Computed values

r2SCAN run on Tm3RhO6 (space group No. 148) (remark: 4f moments left out) finished: total magnetic moment per atom = 0.0 μB per atom
r2SCAN run on Al5C3N (space group No. 194) finished: total magnetic moment per atom = 0.0 μB per atom
r2SCAN+rVV10 run on AgCrSe2 (space group No. 160) finished: total magnetic moment per atom = 0.0 μB per atom; vs experiment: saturation moment per atom 0.7 μB (hexagonal delafossite-type, polar R3m, single crystal, in a saturating field, pulsed-field magnetization)
HSE06 run on CuMn2V3(PO4)6 (space group No. 1) (remark: the magnetic order is undecided) finished: total magnetic moment per atom = 0.0 μB per atom
r2SCAN run on Sr2Sb2O7 (space group No. 74) finished: total magnetic moment per atom = 0.0 μB per atom
r2SCAN run on CaMg2Ni9 (space group R-3m) finished: total magnetic moment per atom = 0.3 μB per atom
r2SCAN run on Ti4VGe3 (space group No. 162) finished: total magnetic moment per atom = 0.1 μB per atom
r2SCAN run on SrFe2Si2 (space group No. 139) finished: total magnetic moment per atom = 0.0 μB per atom